DFT results

Calculations on Sc2RuIn (space group P4/mmm) with DFT (r2SCAN) yield a volume of 19.3 Å³ per atom. When Sc2RuIn (P4/mmm) is measured, the volume is 19.23 Å³/atom (293 K, diffraction).

With r2SCAN+rVV10, we obtain for YAgTe2 (space group P3m1) a static dielectric constant of 15.0.

With DFT (r2SCAN), we obtain for Au5Cd (space group P3112) (treated as non-magnetic) a volume of 17.9 Å³ per atom.

With r2SCAN+rVV10, we obtain for CsCuF4 (space group P4/mbm) (treated as non-magnetic) a volume of 16.1 Å³ per atom.

Calculations on LaRuN2 (space group P4/mmm) with DFT (r2SCAN) yield an energy above competing phases of -18 meV/atom.

Calculations on CoAl3O6 (space group R3) with DFT (r2SCAN) yield an electronic permittivity of 4.14, a lowest optical vibration at Γ of 312 cm⁻¹, a highest vibration at Γ, with the longitudinal shift of 839 cm⁻¹ and a mean frequency of the polar vibrations of 490 cm⁻¹.

Calculations on TlSn2I5 (space group I4/mcm) with r2SCAN+rVV10 yield a density-of-states mass of the electrons of 0.93 mₑ, an electron mass in the lightest direction of 0.22 mₑ, an electrons' distance to the next band at their edge of 1.10 eV, a density-of-states mass of the holes of 2.98 mₑ, a hole mass in the lightest direction of 1.10 mₑ and a hole mass in the heaviest direction of 1.23 mₑ.

Calculations on Ca2MgGaN3 (space group Cm) with r2SCAN, for one domain at 0 K yield a size of the longitudinal piezoelectric coefficient d along c of 0.6 pC/N.

Calculations on Ca2ThS3 (space group P-3m1) (wavelength: 633, thickness: 200) with DFT-PBEsol yield a least plasma energy over polarisations of 0.88 eV, a ratio of the second-greatest to the greatest of the three principal plasma energies of 1, a reflectance at 633 nm of 22 %, a plasmonic quality −ε1/ε2 at 633 nm of 0.00, a lightness L* of 48 and a redness a* of 6.

Calculations on Ca2Ga2I (space group P63/mmc) with DFT (r2SCAN) yield a formation energy of -0.98 eV per atom.

With DFT (r2SCAN), we obtain for La3Rh2P (space group Cmmm) a volume of 25.5 Å³ per atom.

With vdW-DF3-opt2, we obtain for Li(NH3)NO3 (space group P1) a net magnetic moment of 0.00 μB per atom.

With r2SCAN with spin-orbit coupling, we obtain for vacancy-ordered double perovskite Rb2HfBr6 a spin splitting at the valence edge in r2SCAN of 0.000 meV, a Rashba coefficient of the valence edge in r2SCAN of 0.00 eV Å, a split-off energy of the conduction edge in r2SCAN of 0.290 eV, a spin splitting at the conduction edge in r2SCAN of 0.000 meV and a Rashba coefficient of the conduction edge in r2SCAN of 0.00 eV Å.

Calculations on CsY(SO3)2 (space group Pa-3) with DFT (r2SCAN) yield a volume of 16.2 Å³ per atom.

Calculations on CaCuScS3 (space group Cmcm) with hybrid DFT (HSE06) yield a computed band gap of 1.87 eV.

With DFT (r2SCAN), we obtain for WTc (space group Pm-3m) a net magnetic moment of 0.00 μB per atom.